Calculated properties

monoclinic NaGeB3 (Pm, No. 6)
functional: DFT (r2SCAN)
V/N: 12.3 Å³/atom

tetragonal HgCdSiTe4 (I-4, No. 82)
functional: DFT (r2SCAN)
V/N: 33.1 Å³/atom

CdPoO3 (Pnma)
functional: r2SCAN+rVV10
V/N: 14.1 Å³/atom

HoCoIn5 (P4/mmm)
functional: DFT (PBE)
V/N: 22.5 Å³/atom
measured: volume 21.89 Å³/atom (diffraction)